Calculated properties

According to DFT-PBEsol, FeCoPd2 (Fm-3m) (remark: without LO-TO splitting) has a top zone-centre optical mode of 197 1/cm.
At the GFN1-xTB (tight binding) level, C (R-3m) (-3% biaxial strain in the (0001) plane, other dimensions held) (remark: without LO-TO splitting) shows a top zone-centre optical mode of 1704 1/cm. In experiments on unstrained C (diamond, Fd-3m), the highest zone-centre phonon is 1332 cm⁻¹ (single crystal, Raman).
At the DFT-PBE level, wurtzite LiCl (remark: without LO-TO splitting) shows a top zone-centre optical mode of 357 1/cm. In the lab, LiCl (Fm-3m) shows a highest zone-centre phonon of 201 cm⁻¹ (film, far-infrared transmission).
According to Stillinger-Weber (force field), HgZn5S6 (Pm) (remark: without LO-TO splitting) has a top zone-centre optical mode of 466 1/cm.
At the DFT-PBEsol level, wurtzite MgTe (-2.4% biaxial strain in the (0001) plane) (remark: without LO-TO splitting) shows a top zone-centre optical mode of 275 1/cm.
At the LDA+U level, cubic RbCaF3 (remark: without LO-TO splitting) shows a top zone-centre optical mode of 457 1/cm.
According to DFT-PBEsol, ZnSiO3 (Pnma) (remark: without LO-TO splitting) has a top zone-centre optical mode of 816 1/cm.
According to DFT-PBEsol, Cu2PdSn (Fm-3m) (remark: without LO-TO splitting) has a top zone-centre optical mode of 190 1/cm.
According to DFT-PBEsol, CdPbSSe (R3m) (remark: without LO-TO splitting) has a top zone-centre optical mode of 203 1/cm.
At the PBE+D3(BJ) level, MgZn6O7 (Imm2) (remark: without LO-TO splitting) shows a top zone-centre optical mode of 598 1/cm.
At the PBE+D3(BJ) level, GaS (R-3m) (-2.4% biaxial strain in the (0001) plane) (remark: without LO-TO splitting) shows a top zone-centre optical mode of 384 1/cm. Experiment gives GaS (3R rhombohedral R-3m) a highest zone-centre phonon of 362 cm⁻¹ (film, Raman).
According to GFN1-xTB (tight binding), SnSi4C5 (P3m1) (remark: without LO-TO splitting) has a top zone-centre optical mode of 876 1/cm.